[PET-OMat-S (machine-learned potential)] orthorhombic PbGe2SiO8 (Imm2, #44), pressure: 4 GPa: volume = 10.3 Å³/atom
[SCAN] cubic NaBaCeSbO6 (F-43m, #216) (remark: doubtful: it includes the strain energy of another functional's geometry): formation energy = -2.69 eV/atom
[PBEsol] monoclinic GeSiO4 (P2_1/c, #14), under uniaxial strain of +1% in the [010] direction: lattice constant a = 5.102 Å, lattice constant b = 4.365 Å, lattice constant c = 5.101 Å, density = 5.266 g/cm³, mean distance to the nearest neighbour = 1.786 Å, shortest distance from Ge to its first shell of neighbours = 1.863 Å
[AM05] rhombohedral RuNiAl4 (R-3m, #166), ε_biax = +3% in the (10-10) plane: density of states within about 0.2 eV of the Fermi level = 0.542 states/eV per atom
[WC] CdTaO3 (Pm-3m), on the lattice of HgTaO3: density of states within about 0.2 eV of the Fermi level = 0.395 states/eV per atom
[PBE] trigonal TaWN2 (P3m1, #156), ε_biax = +3% in the (11-20) plane: lattice constant a = 3.104 Å, lattice constant c = 6.387 Å, density = 12.70 g/cm³, mean distance to the nearest neighbour = 2.017 Å, shortest distance from W to its first shell of neighbours = 2.002 Å, longest distance from W to its first shell of neighbours = 2.150 Å
[PBE0@PBE] Mg2ZnCl6 (C2/m): theoretical band gap = 6.91 eV
[r2SCAN] monoclinic Ti2HfO5 (Cm, #8), ε_biax = +1.2% in the (001) plane: theoretical band gap = 0.00 eV
[PBE] trigonal WMoN2 (P-3m1, #164), ε_biax = -1% in the (0001) plane: mean Fermi velocity = 7.167 10⁵ m/s, energy relative to the unstrained cell = 4.482 meV/atom, mean in-plane stress, positive in tension = -7.002 GPa
[HSE06@PBE] rhombohedral Na2Li2OSe (R3m, #160), pressure: 12 GPa: theoretical band gap = 3.28 eV
[SCAN] tetragonal zinc thiogallate (I-4, #82), with the lattice vectors of ZnGa2Se4 (remark: doubtful): hole mass (harmonic mean over directions) = 0.560 m_e
[rigid-ion Morse (force field)] tetragonal magnesium titanate (I4/mcm, #140): volume = 10.6 Å³/atom [measured: MgTiO3 (R-3): volume = 10.25 Å³/atom (diffraction)]
[LDA] CrBr2 (C2/m), at 6 GPa (remark: not the ground state; doubtful): magnetic moment = 1.29 μB/atom
[vdW-DF-cx] cubic LuIn3 (Pm-3m, #221): formation energy = -0.36 eV/atom
[PBEsol] tetragonal Fe2Co5Ni (P4/mmm, #123), under uniaxial strain of +2% in the [001] direction: magnetic moment = 1.69 μB/atom
[LDA] trigonal TiNbAlC (P-3m1, #164), P-3m1-type order, 17% pairs of dissimilar atoms (remark: doubtful: it includes the strain energy of another functional's geometry): energy relative to the P-3m1 order with 0% unlike pairs = -8.530 meV/atom
[PBE] cubic HfSc3N4 (Pm-3m, #221), under uniaxial strain of -1.5% in the [001] direction: density of states within about 0.2 eV of the Fermi level = 0.148 states/eV per atom, energy relative to the unstrained cell = 3.322 meV/atom, uniaxial stress, positive in tension = -6.375 GPa
[PW91+U] cubic ZnCdNi4O8 (F-43m, #216), moments aligned ferromagnetically: magnetic moment = 0.29 μB/atom
[LDA] ZrWC2 (P-6m2), -1.2% biaxial strain in the (0001) plane: density of states within about 0.2 eV of the Fermi level = 0.634 states/eV per atom, mean Fermi velocity = 3.222 10⁵ m/s
[PBEsol+D3(BJ)] trigonal In3GaN4 (P3m1, #156), ε_biax = +1.5% in the (0001) plane: volume = 14.5 Å³/atom
[EAM (force field)] tetragonal PdPtNi2 (P4mm, #99): bulk modulus = 190 GPa
[HSEsol] rutile SnO2 (P42/mnm): theoretical smallest direct gap = 2.909 eV [measured: band gap = 3.7 eV (n-type)]
[PBE+U] trigonal Zn2V3O8 (P31c, #159): magnetic moment = 0.23 μB/atom
[PBE] trigonal WTeSO9 (P3m1, #156): volume = 12.2 Å³/atom